First-principles data

Calculations on Bi2 Cs1 K1 O4 (C2) with PBEsol yield a computed bandgap energy of 2.11 eV.
With PBEsol, we obtain for BaYSb (P4/nmm) an atomic volume of 34.5 Å^3/atom.
Calculations on Cd3Be2SSe4 (R3m) with HISS yield an electron effective mass m* of 0.20 mₑ.
Calculations on B4 N5 Sc1 (I-4m2) with PBEsol yield a N(E) within ~0.2 eV of E_F of 0.215 states/eV per atom.
Calculations on Ga1 N4 P1 Zn2 (I-4) with PBEsol yield a hole effective mass (harmonic mean over directions) of 0.999 mₑ, an isotropic shear modulus μ (Hill approximation) of 104.5 GPa, a VRH-averaged elastic modulus E of 266.1 GPa, a second-order elastic constant C11 of 287.0 GPa and a second-order elastic constant C12 of 140.8 GPa.
With PBEsol, we obtain for PbLu2O4 (Cmcm) an average ε_∞ of 5.568 and a long-wavelength refractive index n_∞ averaged over polarisation directions of 2.360.
Calculations on As2 Ga1 In2 P1 (Cm) with AK13 yield a hole effective mass (harmonic mean over directions) of 0.186 mₑ.
Calculations on Pb2SnS2Se (P3m1) with PET-OMat-S (machine-learned potential) yield an isotropic shear modulus μ (Hill approximation) of 20.16 GPa, a VRH-averaged elastic modulus E of 52.11 GPa, a second-order elastic constant C11 of 73.32 GPa, a second-order elastic constant C12 of 26.28 GPa, a second-order elastic constant C13 of 32.23 GPa and a second-order elastic constant C33 of 51.88 GPa.
With rev-vdW-DF2, we obtain for Ba1 Ga1 Si1 (P-6m2) a N(E) within ~0.4 eV of E_F of 0.447 states/eV per atom and an energy of mixing ΔE_mix (reference states: BaSi2 and BaGa2, both in space group P-3m1) of -52.74 meV per atom.
With PBEsol, we obtain for C40 CrSi2 (P6222) (-1% biaxial strain in the (0001) plane) an E_strain of 3.360 meV per atom and an average in-plane stress (tensile positive) of -4.758 GPa.
Calculations on As2 Ga5 P2 Sb1 (Imm2) with AM05 yield a computed minimum vertical band gap of 0.357 eV.
Experimentally, Cd2 Se3 Zn1 (alloy, P63mc) at ambient pressure has a band gap of 1.99 eV (295 K, photoluminescence). Calculations on Cd2 Se3 Zn1 (I-4m2) (P = 1.5 GPa) with r2SCAN0 yield a computed minimum vertical band gap of 2.678 eV.
Calculations on Ir2 Si2 Sr1 (I4/mmm) with r2SCAN yield a formation enthalpy of -0.96 eV atom⁻¹.
Calculations on YLuPSbO8 (I-4m2) (on the lattice of YLuPAsO8) with HSE06 yield a computed minimum vertical band gap of 5.264 eV.
Calculations on inverse Heusler Fe2CoSi (F-43m) ((001) biaxial strain, ε = -0.75%) with SCAN+rVV10 yield a N(E) within ~0.2 eV of E_F of 0.331 states/eV per atom, a mean carrier speed at the Fermi energy of 4.696 10⁵ m/s, a degree of spin polarisation around E_F of 59.92 %, a highest spin moment of any atom of 2.765 μ_B, an E_strain of 1.177 meV per atom and an average in-plane stress (tensile positive) of -2.582 GPa.
Experimentally, unstrained Se1 Zn1 (cubic, F-43m) has a band gap of 2.8 eV. Calculations on Se1 Zn1 (P3m1) ((0001) biaxial strain, ε = +1%) with PBEsol yield a computed bandgap energy of 1.19 eV.